DFT results

Compound; expt.; Functional; Cell volume per atom [Å³ per atom]
CsCl-type PdBe; volume = 11.13 Å³/atom (diffraction); PET-OMAD-S (machine-learned potential); 11